r²SCAN predicts that orthorhombic Cs4Ge3S3 (space group Fmm2) (constrained to the Cs4Si3S3 lattice) has a mean distance to the closest neighbouring atom of 2.810 Å and an average Ge-site bond length (first coordination sphere) of 2.368 Å.
GGA-PBEsol gives a sheet of MoS2 a unit-cell parameter a of 3.140 Å, a mean distance to the closest neighbouring atom of 2.391 Å, a thickness t measured between outermost atomic centres of 3.119 Å, a shortest S–neighbor distance in the first coordination shell of 2.391 Å and a first-shell S bond distance (max.) of 2.391 Å.
PET-MAD-S 1.6 (machine-learned potential) gives B2 RuAl (space group Pm-3m) (-1.2% axial strain in the [110] direction) an average volume per atom of 13.2 Å3/atom. As measured, unstrained RuAl (Pm-3m) has a volume of 13.39 Å³/atom (diffraction).
GGA-PBE gives rocksalt NaH (under biaxial strain of +2% in the (001) plane) a ΔE vs. the undeformed cell of 1.565 meV/atom and an average in-plane stress (tensile positive) of 0.883 GPa.
optB88-vdW gives ZrReS3Te (space group P3m1) (+1.2% biaxial strain in the (0001) plane) an electronic DOS in a window of about ±0.2 eV centered on the Fermi energy of 0.810 states/eV per atom.
PET-OMat-S (machine-learned potential) gives rhombohedral Cd2SnSiO6 (space group R3) an average volume per atom of 12.1 Å3/atom.
GGA-PBE predicts that MgZn3O4 (space group Amm2) (+2.25% uniaxial strain along [001], other dimensions held) has a mean distance to the closest neighbouring atom of 1.985 Å, a shortest O–neighbor distance in the first coordination shell of 1.980 Å and a first-shell O bond distance (max.) of 2.063 Å.
Tersoff (force field) predicts that a sheet of BN (isotropic in-plane strain of +0.8%) has a ΔE vs. the undeformed cell of 3.834 meV/atom and an average in-plane stress (tensile positive) of 2.788 N/m.
PW91 gives NiAs-type NiTe (space group P63/mmc) (-0.5% biaxial strain in the (0001) plane) an average volume per atom of 18.8 Å3/atom. In the lab, unstrained NiTe (P63/mmc) shows a volume of 18.15 Å³/atom (diffraction).
rigid-ion Morse (force field) gives rhombohedral Mg2SnGeO6 (space group R3) (-1% axial strain in the [11-20] direction) an average volume per atom of 10.6 Å3/atom.
SevenNet-0 (machine-learned potential) predicts that Hf2Ru2AsP (space group P-6) has an average volume per atom of 15.9 Å3/atom.
PET-OMAD-S+D3(BJ) (machine-learned potential) predicts that empressite (AgTe) (remark: doubtful: it relaxed to a cell whose proportions differ from the given one's by over 8%) has an average volume per atom of 23.0 Å3/atom. In the lab, it shows a volume of 25.74 Å³/atom (diffraction).